Calculated properties

crystal; symmetry; system; theory; remark; result; measured
Li2Ni5TiO8; Immm; (103) surface; DFT-r2SCAN; -; E_surf 1.63 J m⁻²; -
YBiTe3; No. 166; temperature: 300; Boltzmann equation in r2SCAN+rVV10; -; "BTE-calculated mean phonon thermal conductivity κph at room temperature using the r²SCAN functional 1.94 W/m·K; mean relative spectral width of the phonon modes at room temperature from Boltzmann transport theory at the r²SCAN level 1.76 %; fractional contribution of intermode tunnelling to κph at room temperature from the phonon Boltzmann equation in r2SCAN 6.20 %"; -
Cr2MoCN2; No. 194; -; DFT-HSE06; -; calculated band gap 0.43 eV; -
RhTe; No. 166; -; vdW-DF-cx; -; average volume per atom 21.9 Å³ per atom; RhTe (P63/mmc): volume 19.51 Å³/atom (diffraction)
YZrPd6; No. 194; -; DFT-r2SCAN; -; "G 71 GPa; E 186 GPa"; -
Cs2W3Mo3Se6; No. 174; temperature: 300; Boltzmann equation in r2SCAN+rVV10; -; "mean phonon thermal conductivity κph at room temperature calculated using r2SCAN with van der Waals corrections 3.11 W/m·K; κ_lat along the lowest-conductivity axis (T = 300 K, BTE, r²SCAN) 0.77 W/m·K; max/min LTC anisotropy at room temperature (DFT-r2SCAN + BTE) 10.03; mean relative spectral width of the phonon modes at room temperature from Boltzmann transport theory at the r²SCAN level 1.15 %; fractional contribution of intermode tunnelling to κph at room temperature from the phonon Boltzmann equation in r2SCAN 2.65 %"; -
Bi2Ta3Nb3S12; No. 150; temperature: 300; Boltzmann equation in r2SCAN; -; "mean relative phonon linewidth at room temperature (r2SCAN) 0.6 %; fractional contribution of intermode tunnelling to κph at room temperature from the phonon Boltzmann equation in r2SCAN 3.44 %"; -
Cs2Cd3Te4; No. 72; -; DFT-HSE06; -; calculated direct gap Eg^dir 2.49 eV; band gap 2.45 eV (direct)
ScHf3N4; No. 166; -; DFT-r2SCAN; -; "calculated density 11.47 g/cc; decomposition energy (negative if stable) 32 meV/atom; E_coh per atom 7.31 eV atom⁻¹; electronic density of states at the Fermi level N(EF) 0.26 per eV per atom"; -
KBaBiUO7; Ama2; (120) surface; DFT-r2SCAN; may be polar; E_surf 0.90 J m⁻²; -
LiBaV2Si4O12; No. 12; -; r2SCAN+U; -; net spin moment 0.00 Bohr magnetons per atom; -
AlTi2Nb2N5; No. 139; (110) surface; DFT-r2SCAN; -; work function Φ 2.88 eV; -